Formula, Space group, Case, experiment, Functional, Remark, Result
VC, #187, +2% biaxial (0001) strain at constant perpendicular cell length, "unstrained VC (NaCl type, Fm-3m): band gap = 0 eV (a metal, no gap)", PBEsol, -, calculated band gap E_g 0.00 eV
Pb2SeTe, P4mm, +1% uniaxial strain along [001], -, LDA, without LO-TO splitting, maximum zone-center phonon frequency (no LO-TO splitting) 103 cm⁻¹
InGa3Se4, P3m1, -, -, PBE+D3, doubtful: it includes the strain energy of another functional's geometry, formation energy per atom -0.57 eV/atom
Ge2Si, #156, uniaxial [11-20] strain of -2%, -, PBEsol, -, volume per atom 21.6 Å³ per atom
rock-salt GeS, #225, -, "GeS (alpha-SnS type, Pnma): bulk modulus = 40.7 GPa", PBE+SOC, -, bulk elastic modulus 65 GPa
Mo3Cu, #166, at the lattice parameters of CuAl3, -, PBE, doubtful, "near-Fermi-level density of states (DOS, window half-width ≈ 0.2 eV) 1.229 states/eV per atom; average Fermi velocity 2.985 10⁵ m/s"
cubic CuLaO3, -, starting from the Pm-3m structure, -, PBEsol, -, "near-Fermi-level density of states (DOS, window half-width ≈ 0.2 eV) 0.226 states/eV per atom; total energy with respect to the R-3c structure 22.07 meV/atom"
Bi2SnPb, #160, -, -, PBE+D3(BJ), -, calculated band gap E_g 0.00 eV
GaAlNP, #6, applied [001]–[100] shear of +1.5%, -, PET-OMat-S (machine-learned potential), -, strain energy 0.588 meV/atom; tangential stress 0.769 GPa
BiAu2AsO8, #5, uniaxial [100] strain of +2%, -, PW91, -, electron band mass 1.46 m0
Co, #225, -, "Young's modulus = 199.7 GPa (β (fcc), 298 K), C11 = 225 GPa (298 K); Co (ε, hexagonal, P63/mmc): shear modulus = 76 GPa", PBE, -, "near-Fermi-level density of states (DOS, window half-width ≈ 0.2 eV) 1.179 states/eV per atom; average Fermi velocity 3.720 10⁵ m/s; near-E_F spin polarization -73.59 %; Hill shear modulus 102.5 GPa; E_Hill 265.2 GPa; C11 293.9 GPa"
GeC5, #156, at the lattice parameters of SiC5, -, optB88-vdW, -, calculated band gap E_g 0.94 eV
TiZrHfO6, #156, -, -, RPBE, -, calculated direct band gap 2.125 eV
YScInN3, Imm2, -, -, r²SCAN, doubtful, harmonic mean of the directional hole effective masses 0.626 m0
SnSiC2, #156, "P3m1 chemical order, 25% hetero-pairs", -, r²SCAN, doubtful: it includes the strain energy of another functional's geometry, total-energy difference E − E(ordered P63mc) 18.20 meV/atom
GaInN2, #156, -, -, PBE, -, volume per atom 14.0 Å³ per atom
InScCdO4, #160, uniaxial [0001] strain of +1.5%, -, PBE, -, volume per atom 14.3 Å³ per atom
hcp Al, -, -, -, EAM (force field), -, energy relative to the face-centred cubic (fcc) structure 19.01 meV/atom
TaWCN, R3m, "+3% uniaxial strain along [0001], other dimensions held", -, PBE, -, "near-Fermi-level density of states (DOS, window half-width ≈ 0.2 eV) 0.301 states/eV per atom; average Fermi velocity 6.765 10⁵ m/s"
Tm12Fe3In2, I4/mmm, -, -, PBE, -, cell parameter a 9.622 Å; c 9.291 Å
fluorite-type SnO2, Fm-3m, -, SnO2 (P42/mnm): volume = 11.91 Å³/atom (diffraction), LDA, -, volume per atom 10.7 Å³ per atom
BaS, #194, B4-type starting model, -, PET-OMAD-S (machine-learned potential), -, ΔE relative to the B1 phase 123.7 meV/atom
ZrGa2BaO6, #155, -, -, PBEsol, -, harmonic mean of the directional hole effective masses 1.282 m0
alpha-Si3N4, -, uniaxial [11-20] strain of +1.6%, "unstrained Si3N4 (P31c): optical gap = 5.6 eV (powder, diffuse reflectance edge)", PBE0@PBE, -, calculated band gap E_g 6.61 eV